Calculated properties

Experiment gives N2SiZn (Pna21) a refractive index of 2.18 (film, at 676.4 nm, in the basal plane, TM guided mode, assumed to be n_y). At the GGA-PBE level, rhombohedral N2SiZn (R-3m) (-3% biaxial strain in the (0001) plane, other dimensions held) shows a lowest ω_opt(Γ) (< 0 if imaginary) of 103.0 cm-1, a one-third of the trace of the high-frequency dielectric tensor of 6.589, a zero-frequency electronic refractive index (directional average) of 2.567 and a birefringence (n_e − n_o) of 0.247. At the LDA level, B4 MgO shows a m_e* of 0.34 m₀. According to r2SCAN+D4, tetragonal Bi2Cl2OS (P-4m2) has a m_e* of 0.29 m₀. According to optB88-vdW, TiAg2 (I4/mmm) (at 9 GPa) has a volume per atom of 16.1 Å³ per atom. At the GW (G0W0@LDA) level, tetragonal ordered BaSe0.5S0.5 (P4/mmm) shows a calculated lowest direct bandgap of 3.074 eV. According to GGA-PBE, monoclinic Mg4SSeTe2 (Pm) has a theoretical density of 3.272 g/cm^3, an average nearest-neighbour interatomic distance of 2.590 angstrom, a unit-cell parameter a of 7.545 angstrom, a lattice constant b of 4.356 angstrom, a lattice parameter c of 7.582 angstrom and a β angle of the conventional unit cell of 109.3 degrees. According to LAK, orthorhombic ordered W0.5Mo0.5 (Cmmm) (+1.5% uniaxial strain along [001]) has a volume per atom of 16.4 Å³ per atom. According to r²SCAN, Sn3Ge2SiN8 (Pm) (remark: doubtful) has a hole effective mass m_h* harmonically averaged over directions of 2.036 m₀. According to GGA-PBEsol, rhombohedral ordered Sc0.5Ga0.5N (R-3m) has a unit-cell parameter a of 3.105 angstrom, a lattice parameter c of 14.75 angstrom, a theoretical density of 5.770 g/cm^3 and an average nearest-neighbour interatomic distance of 2.162 angstrom. At the PET-OMat-S (machine-learned potential) level, Ge2SnN4 (Pm) shows an E_f of 0.07 eV atom⁻¹. According to GGA-PBEsol, orthorhombic BGaP2 (Ima2) has a lowest ω_opt(Γ) (< 0 if imaginary) of 85.40 cm-1. At the GGA-PBEsol level, hexagonal MgZr (P-6m2) shows a DOS near E_F (about ±0.2 eV) of 0.602 states/eV per atom. According to PW91, YAuTi2O6 (Pmn21) has a m_e* of 1.85 m₀. According to HSE06@PBE, Cs2PdCl4 (P4/mmm) has a calculated lowest direct bandgap of 3.312 eV. At the optB88-vdW level, rhombohedral AgF4Lu (R-3m) shows a volume per atom of 14.2 Å³ per atom. At the AM05 level, tetragonal CdH4Pb (P4/mmm) shows an E_f of 0.49 eV atom⁻¹. According to GGA-PBE, trigonal SSe2Sn3 (P-3m1) (remark: without LO-TO splitting) has a highest Γ-point phonon frequency of 193 cm-1. According to r²SCAN, orthorhombic CoGe2Ni (Pmc2_1) (+1% biaxial strain in the (100) plane) has a DOS near E_F (about ±0.2 eV) of 0.320 states/eV per atom, a strain energy E_s of 1.642 meV atom⁻¹ and a mean in-plane stress (negative in compression) of 1.686 GPa. According to GGA-PBEsol, beta-Ge3N4 (P6_3/m) (started as P63) has an energy per atom referenced to the P63/m structure of 0.00 meV atom⁻¹. At the revPBE level, perovskite CdCsF3 shows a calculated bandgap energy of 3.61 eV. At the TPSS level, orthorhombic ordered Zr0.5Ti0.5Si (Pmc2_1) shows a DOS near E_F (about ±0.2 eV) of 0.295 states/eV per atom. At the GGA-PBEsol level, BaTiO3 (Amm2) (+3% uniaxial strain along [010]) shows a hole effective mass m_h* harmonically averaged over directions of 1.237 m₀, a strain energy E_s of 6.680 meV atom⁻¹ and a uniaxial stress (+ tensile, − compressive) of 5.523 GPa. According to GGA-PBEsol, orthorhombic Hg3SeTe2 (Imm2) has a VRH shear modulus G of 14.20 GPa, an E_VRH of 38.52 GPa, a Poisson's ratio (Voigt–Reuss–Hill average) of 0.356, a polycrystalline P-wave velocity of 2.833 km s⁻¹, a polycrystalline transverse sound velocity of 1.338 km s⁻¹ and a Debye temperature Θ_D from the average sound velocity of 140.2 K. According to rSCAN, cubic AgInO (F-43m) has a calculated bandgap energy of 0.00 eV. At the GGA-PBE level, tetragonal Al2NiTa (I4/mmm) (at 4.5 GPa) shows a DOS near E_F (about ±0.2 eV) of 0.774 states/eV per atom and a Fermi-surface average of v_F of 2.772 10⁵ m/s. At the MACE-MPA-0 (machine-learned potential) level, trigonal AlGaInP3 (P3m1) shows a second-order elastic constant C44 of 33.33 GPa, a Poisson's ratio (Voigt–Reuss–Hill average) of 0.296, a H_V (empirical estimate) of 5.720 GPa, a polycrystalline P-wave velocity of 5.928 km s⁻¹, a polycrystalline transverse sound velocity of 3.193 km s⁻¹ and a Debye temperature Θ_D from the average sound velocity of 374.9 K. At the r²SCAN level, InAl5N5P (P3m1) shows a DOS near E_F (about ±0.4 eV) of 0.040 states/eV per atom. At the PBE0 level, ZrTiS4 (P-4m2) (at 2 GPa) (remark: doubtful: the k-points may have missed a band edge, or a crossing of bands) shows a calculated bandgap energy of 1.81 eV. At the PW91 level, monoclinic C8TaTi6W (P2/m) (-2.25% uniaxial strain along [010]) shows a DOS near E_F (about ±0.4 eV) of 0.260 states/eV per atom. As measured, unstrained CaMn2Sb2 (trigonal CaAl2Si2-type, P-3m1) has an ordered moment of 2.8 μB (for Mn, neutron diffraction). According to r²SCAN, trigonal CaMn2Sb2 (P-3m1) (-0.8% biaxial strain in the (0001) plane) has a largest local spin magnetic moment μ_spin of 4.217 μ_B. At the r²SCAN level, trigonal N4Nb2TaTi (P3m1) (+3% biaxial strain in the (0001) plane) shows a volume per atom of 10.8 Å³ per atom. At the GFN1-xTB (tight binding) level, trigonal MoNbS8W2 (P3m1) (at 1 GPa) shows a volume per atom of 16.7 Å³ per atom.